DFT results

Compound, Symmetry, Case, lab value, Method, Remark, top zone-centre optical mode [1/cm]
A15 Nb3Pt, Pm-3n, external pressure of 8 GPa, -, PET-OMat-S (machine-learned potential), without LO-TO splitting, 311
niobium oxydiiodide (NbOI2), C2, -, highest zone-centre phonon 612 cm⁻¹ (Raman), r2SCAN+rVV10, doubtful: the cell may not be fully relaxed; without LO-TO splitting, 447
LiMg7, P-6m2, "biaxially strained by +1% in the (0001) plane, cell otherwise fixed", -, MEAM (force field), without LO-TO splitting, 240
BrMg2Sb, R3m, -, -, PBE+D3(BJ), without LO-TO splitting, 297
Ag2O4TiZn, P-3m1, -, -, MACE-MPA-0 (machine-learned potential), without LO-TO splitting, 556
AlCsSe2, Fd-3m, -, -, DFT (PBEsol), without LO-TO splitting, 374
gray arsenic, -, -, "highest zone-centre phonon 257 cm⁻¹ (A7, A1g mode, approximate, Raman spectroscopy)", PBE+D3(BJ), without LO-TO splitting, 238
BiS3Sb, R3m, -, -, PET-OMat-S+D3(BJ) (machine-learned potential), without LO-TO splitting, 277
CaGaGeH, P3m1, (0001) plane strained biaxially by +1%, -, DFT-LDA, without LO-TO splitting, 1237
AlAsGaP, Pmm2, "biaxially strained by +1% in the (001) plane, cell otherwise fixed", -, DFT (PBEsol), without LO-TO splitting, 420
magnesium germanium nitride (MgGeN2), R3m, "biaxially strained by +1.5% in the (0001) plane, cell otherwise fixed", -, DFT (PBEsol), without LO-TO splitting, 801
AgNaO, I4/mmm, -2% uniaxial deformation along [001], -, DFT (PBE), without LO-TO splitting, 479